Calculated properties

We ran PBEsol on a (010)-oriented Ga3AlP2As2 surface (space group Cm) (5.9 Å thick film) and found that its surface formation energy is 0.84 J/m^2. When RuRhAgAl (space group F-43m) is calculated with PBE (remark: without LO-TO splitting), the maximum zone-center phonon frequency (no LO-TO splitting) is 255 cm⁻¹. We ran SCAN on the (11-20) surface of In2AlSb3 (space group P3m1) (9.1 Å film) and found that its VBM depth below vacuum is 4.81 eV. When the (001) surface of LaNbO4 (space group I41/a) (11.5 Å film) is calculated with PBEsol, the CBM depth below vacuum is 3.02 eV. We ran PBE+D3(BJ) on the As_{S} defect (site 3 of 3) in Hf2ZrS3Se3 (space group P3m1) (sublattice concentration 1/12) and found that its a-axis lattice constant is 3.669 Å, its unit-cell parameter c is 17.59 Å, its avg. dopant–NN distance (3 neighbors) is 2.678 Å and its volume change per atom is -0.807 %. When KCuNb2O6 (space group R32) is calculated with HSE06, the computed energy band gap is 1.52 eV. When a (10-10)-oriented SiGe5C6 surface (space group P31m) (14.3 Å thick film) is calculated with HSE06, the computed energy band gap is 0.70 eV. We ran PET-OMat-S (machine-learned potential) on a (110)-oriented KF surface (space group Fm-3m) (9.4 Å thick film) and found that its surface formation energy is 0.40 J/m^2. We ran PET-OMat-S (machine-learned potential) on the (001) surface of pyrite-type PtP2 (space group Pa-3) (11.4 Å film) and found that its surface formation energy is 1.35 J/m^2. We ran LDA on the Cu_{Ni} defect in TiCoNiSi6 (space group Cm) (sublattice concentration 1/4) and found that its average DOS within approximately ±0.4 eV of the Fermi level is 0.304 states/eV per atom. When the (010) surface of Ru2PAs (space group Pmc21) (13.0 Å film) is calculated with PBE, the work function Φ is 4.16 eV. We ran r²SCAN+rVV10 on HfPtSe4 (space group P-3m1) and found that its average DOS within approximately ±0.4 eV of the Fermi level is 0.092 states/eV per atom. We ran PBEsol on CsTl3Sn2Cl12 (space group P-4m2) and found that its m_e* is 0.45 m₀. When a (001)-oriented PtPb4 surface (space group Ccce) (10.0 Å thick film) is calculated with PBEsol, the surface formation energy is 0.65 J/m^2. When BiSeI (space group Pnma) is calculated with PET-OMAD-S (machine-learned potential), the formation energy per atom is -0.50 eV atom⁻¹. Measurements on BiSeI (Pnma) find a formation enthalpy of -102.4 kJ/mol, or -0.3538 eV/atom (powder, 298 K, EMF with an ionic-liquid electrolyte). We ran r2SCAN on the (10-10) surface of LiCaP (space group P-62m) (18.0 Å film) and found that its computed minimum direct band gap is 1.312 eV. When CrMo3C2N2 (space group P-6m2) is calculated with r2SCAN, the average DOS within approximately ±0.2 eV of the Fermi level is 0.350 states/eV per atom. We ran PBE on In4PAs2Sb (space group Pmm2) and found that its formation energy per atom is -0.19 eV atom⁻¹. We ran r²SCANh on the As_{S} defect (site 3 of 3) in Sn2S3Se (space group P3m1) (sublattice concentration 1/12) (remark: doubtful: the k-mesh, or the interpolation on it, may be too coarse) and found that its computed widest DOS gap near the Fermi level E_F is 0.435 eV, its computed HOMO-LUMO gap is 0.435 eV, its total spin moment m_s of the cell is 1 μ_B and its maximum atom-resolved spin moment is 0.247 μ_B. We ran WC on a (0001)-oriented Y2O3 surface (space group R-3c) (5.0 Å thick film) and found that its CBM depth below vacuum is 0.55 eV. In the lab, Y2O3 (Ia-3) shows an electron affinity of 1.84 eV. When the (010) surface of W5Mo (space group Cmmm) (9.0 Å film) is calculated with EAM (force field), the surface formation energy is 2.50 J/m^2. When Y2Sc5N7 (space group C2/m) is calculated with PET-MAD-S 1.6+D3(BJ) (machine-learned potential), the G_VRH is 151.1 GPa, the VRH Young's modulus is 353.5 GPa, the ν_H is 0.170, the isotropic aggregate V_P is 8.802 km/s, the transverse wave speed c_T in a polycrystalline solid is 5.551 km/s and the Debye temperature Θ_D from the average sound velocity is 791.9 K. We ran r2SCAN on the Ga_{Ge} defect in B20 CoGe (space group P213) (sublattice concentration 1/16) (remark: doubtful: it includes the strain energy of another functional's geometry) and found that its substitution energy E_sub is -0.31 eV. We ran r2SCAN on Pb3ZrTiSnO9 (space group Pm) (remark: doubtful) and found that its m_h* (harmonic average over directions) is 0.803 m₀. We ran mBJ on the Sn_{Sb} defect (next to 2 Al and 2 Ga) in GaAl2Sb3 (space group Cm) (sublattice concentration 1/15) and found that its computed widest DOS gap near the Fermi level E_F is 1.281 eV and its computed HOMO-LUMO gap is 0.000 eV. We ran optB88-vdW on Ba3Al3SiGe2 (space group R32) (remark: doubtful: it includes the strain energy of another functional's geometry) and found that its excess enthalpy over a mechanical mixture of P-6m2 BaAlGe and P-6m2 BaAlSi is -0.120 meV atom⁻¹. When a (10-10)-oriented Sn3STe2 surface (space group P-3m1) (7.5 Å thick film) is calculated with PBEsol, the surface formation energy is 0.36 J/m^2. When HfGe2SiO8 (space group Cmmm) is calculated with PBEsol, the mean clamped-ion dielectric constant is 4.384 and the n_avg (long-wavelength limit, mean over directions) is 2.094. We ran HSE06@PBE on a (110)-oriented B3 ZnO surface (8.1 Å thick film) and found that its CBM depth below vacuum is 4.51 eV. Measurements on ZnO (P63mc) find an electron affinity of 4.3 eV (n-type). When a 2D sheet of 1T-PtSSe (3-layer stack) is calculated with LDA (remark: doubtful), the average DOS within approximately ±0.2 eV of the Fermi level is 0.174 states/eV per atom. We ran MACE-MPA-0 (machine-learned potential) on Fe5Ni (space group Cmmm) (remark: without LO-TO splitting) and found that its maximum zone-center phonon frequency (no LO-TO splitting) is 250 cm⁻¹. When a sheet of SnSSe (space group P3m1) (5 layers) is calculated with PET-MAD-S 1.6+D3(BJ) (machine-learned potential), the cleavage energy E_cl is 0.32 J/m^2.